DFT results

1. L21 Mn2CrAl [Fm-3m, no. 225], double counting: fixed, kelvin: 600: PBEsol+DMFT at 600 K with a fixed double counting magnetic-ion share of the DMFT DOS at the gap edge where that share is smaller (0 if gapless or if a wide band sets the gap) 0.0 %
2. rhombohedral Mg4 P2 Te1 [R-3m, no. 166]: r²SCAN+rVV10 volume per atom 25.5 A^3/atom
3. monoclinic Cs1 F7 Pa1 Rb1 [P2/c, no. 13]: r²SCAN+rVV10 formation energy -3.75 eV atom⁻¹
4. beta-Rb2C2O4: r²SCAN volume per atom 16.1 A^3/atom; vs expt.: volume = 16.09 Å³/atom (diffraction)
5. monoclinic Ag1 Bi1 O2 [C2/c, no. 15]: HSE theoretical min. direct gap 2.65 eV
6. orthorhombic B2 Ni2 W1 [Cmmm, no. 65]: r²SCAN net spin moment 0.00 μB/atom
7. monoclinic Cr1 F4 In2 [C2/m, no. 12]: r²SCAN+U formation energy -2.18 eV atom⁻¹
8. orthorhombic C4 S1 Sc1 Y2 [Imm2, no. 44]: r²SCAN bulk elastic modulus 118 GPa
9. monoclinic Al7 Ho2 [C2/m, no. 12]: GGA-PBE volume per atom 19.4 A^3/atom
10. KFeO2 [P3121]: r²SCAN+U volume per atom 15.9 A^3/atom; vs expt.: KFeO2 (Pbca): volume = 15.55 Å³/atom (diffraction)
11. Cm2Mo3Si4 [P21/c]: GGA-PBE theoretical electronic band gap 0.00 eV
12. monoclinic O5 Pb2 Te1 [C2/c, no. 15]: r²SCAN elastic shear modulus 35 GPa, Young's modulus 92 GPa
13. hexagonal Al3 Co1 Zr2 [P63/mmc, no. 194]: r²SCAN volume per atom 16.6 A^3/atom
14. GdCrC2 [Amm2]: r²SCAN volume per atom 13.2 A^3/atom
15. trigonal Mn3 O11 Ta6 [P-3m1, no. 164]: r²SCAN+U formation energy -2.38 eV atom⁻¹
16. orthorhombic Ir3 Lu2 Si5 [Ibam, no. 72]: r²SCAN formation energy -0.98 eV atom⁻¹
17. orthorhombic B2 Mg1 Mn2 O6 [P21212, no. 18]: r²SCAN volume per atom 10.0 A^3/atom
18. tetragonal La1 Na1 O8 W2 [I-4, no. 82]: an optimally tuned hybrid with spin-orbit coupling theoretical electronic band gap 6.52 eV; vs expt.: La1 Na1 O8 W2 (I41/a): optical gap = 4.07 eV (powder, UV absorption spectroscopy)
19. Ga3PTe3 [Cm]: HSEsol formation energy -0.39 eV atom⁻¹
20. orthorhombic Ga1 Mn1 [Pmma, no. 51]: r²SCAN maximum on-site magnetic moment 3.52 μ_B, net magnetization 0.00 T, abs(P(EF)) 0.0 %, energy change from FM to the most stable non-FM ordering -60 meV per magnetic atom; vs expt.: Ga1 Mn1 (L1_0, P4/mmm): saturation magnetisation = 0.78 T
21. tetragonal Ba1 Pd1 Sn3 [I4mm, no. 107]: r²SCAN ρ 7.29 g/cm^3, E_compound − E_competing phases -55 meV per atom, cohesion energy 3.86 eV atom⁻¹, total DOS at the Fermi energy 0.35 per eV per atom
22. MgZn3Se4 [P-4m2]: r²SCAN volume per atom 23.6 A^3/atom
23. orthorhombic F4 Hg1 Rb1 [Cmmm, no. 65]: r²SCAN theoretical electronic band gap 0.80 eV
24. cubic K2SiH6, compare: mixture: RPBE RPBE equilibrium volume 14.88 A^3/atom, RPBE formation energy -0.118 eV atom⁻¹
25. KLaEuF6 [P-6]: r²SCAN+U, with Eu²⁺ and U = 5 eV energy gap Eg including the 4f states at the r2SCAN+U level 2.86 eV
26. tetragonal Cl1 F1 Yb1 [P4/nmm, no. 129]: PBE0 theoretical min. direct gap 4.03 eV, theoretical band-gap energy (incl. SOC) 3.38 eV, ρ 7.01 g/cm^3, E_compound − E_competing phases -29 meV per atom
27. trigonal Ag15 Co2 O3 [P-3m1, no. 164]: a learned potential, on a structure that the potential relaxed and DFT didn't mean atomic volume of the structure optimised with a machine-learned potential and not with DFT 14.76 A^3/atom, MLIP formation energy (MLIP-relaxed structure, no DFT relaxation) -0.276 eV atom⁻¹, MLIP energy above competing phases (MLIP-relaxed structure, no DFT relaxation) 67 meV per atom
28. monoclinic Ge2 Li1 O6 V1 [C2/c, no. 15]: r²SCAN+U net spin moment 0.00 μB/atom
29. VB2 [P63/mmc]: GGA-PBE net spin moment 0.00 μB/atom
30. orthorhombic La3 Zn11 [Immm, no. 71]: GGA-PBE ρ 6.81 g/cm^3, E_compound − E_competing phases 6 meV per atom, cohesion energy 2.11 eV atom⁻¹, total DOS at the Fermi energy 0.57 per eV per atom
31. cubic Au1 Mg1 Pb1 [F-43m, no. 216]: r²SCAN formation energy -0.35 eV atom⁻¹
32. trigonal Cd2 Li5 Pb2 [P-3m1, no. 164]: r²SCAN ρ 6.33 g/cm^3, cohesion energy 2.05 eV atom⁻¹, total DOS at the Fermi energy 0.19 per eV per atom